{"formula": "Sr3As2O8", "sg": "R-3m", "xc": "PBEsol", "volume [Å³ per atom]": 13.8}
{"formula": "Mn1 Ru1 Ti2", "sg": "Fm-3m", "xc": "revTPSS", "volume [Å³ per atom]": 13.5}
{"formula": "copper(II) fluoride", "sg": "Cmce", "xc": "vdW-DF2", "volume [Å³ per atom]": 12.6, "experiment": "CuF2 (P21/c): volume 11.45 Å³/atom (diffraction)"}
{"formula": "Ag1 Au1 Rb2 Se2", "sg": "C2/m", "xc": "r²SCAN", "volume [Å³ per atom]": 36.1}
{"formula": "BeZn4S3Te2", "sg": "R3m", "xc": "r²SCAN+D3(BJ)-ATM", "volume [Å³ per atom]": 21.7}
{"formula": "As4 Ba3 In2", "sg": "C2/c", "xc": "MACE-MPA-0+D3(BJ) (machine-learned potential)", "volume [Å³ per atom]": 31.7}
{"formula": "Ga2 Sr1 Y1 Zn2", "sg": "P-3m1", "xc": "TM", "remark": "doubtful: the cell isn't fully relaxed", "volume [Å³ per atom]": 21.6}
{"formula": "manganese", "sg": "Fm-3m", "xc": "PBEsol", "volume [Å³ per atom]": 10.4, "experiment": "Mn (I-43m): volume 12.21 Å³/atom (298 K, diffraction)"}